formula & space group & theory & result & measured \\
\hline
MgZnO₂ & P4/nmm, #129 & r2SCAN0 & calculated lowest direct band-gap energy E_dir 5.970 eV & MgZnO2 (alloy, P63mc): band gap = 4.5 eV (film) \\
LaRu₂Ga₂ & I4/mmm, #139 & PBEsol+DMFT & maximum long-time d-shell magnetic moment in the paramagnetic phase 0.137 Bohr magnetons; max. d-shell μ_inst 1.479 Bohr magnetons; effective mass enhancement 1.161 & - \\